Simulation summary

- AgCu2Al4 [Cmmm]: PBEsol atomic volume 15 Å3/atom
- KCdSbCl6 [P312], -3% biaxial strain in the (0001) plane: r2SCAN atomic volume 31 Å3/atom
- BGaInP₃ [P3m1]: AM05 atomic volume 19 Å3/atom
- ZnAl2S4 [P-42m]: r2SCAN atomic volume 21 Å3/atom [measured: ZnAl2S4 (Fd-3m): volume 17.88 Å³/atom (diffraction)]
- Cd3Zn2Se2Te3 [Imm2], -1% biaxial strain in the (010) plane: PBEsol atomic volume 29 Å3/atom
- calcium cyanamide (CaCN₂) [P6₃/mmc]: MACE-MPA-0 (machine-learned potential) atomic volume 15 Å3/atom [measured: CaCN2 (R-3m): volume 14.54 Å³/atom (diffraction)]
- CGe₂Si₃ [I-4m2], -2.4% [110] uniaxial strain: PBEsol atomic volume 17 Å3/atom
- Al₂F₉Sc [P-3m1]: SevenNet-l3i5 (machine-learned potential) atomic volume 14 Å3/atom
- AlBiO₃ [P4mm], at a pressure of 5 GPa: PBEsol atomic volume 11 Å3/atom
- Ba₂Zn [C2/m]: PBEsol atomic volume 40 Å3/atom
- Rb4SSe [P4/mmm], -0.5% biaxial strain in the (001) plane: GAM atomic volume 43 Å3/atom
- K₂PbSeTe [P2₁/m]: PBEsol atomic volume 40 Å3/atom
- Cd₂S₂TeZn [P3m1]: BEEF-vdW atomic volume 28 Å3/atom
- RbLiBr2 [Immm]: r²SCAN+SOC atomic volume 32 Å3/atom [measured: RbLiBr2 (Cmcm): volume 31.56 Å³/atom (diffraction)]
- MoPt2Au2 [P-3m1]: vdW-DF3-opt1 atomic volume 16 Å3/atom
- BeHg3S4 [P-43m]: HISS+SOC atomic volume 22 Å3/atom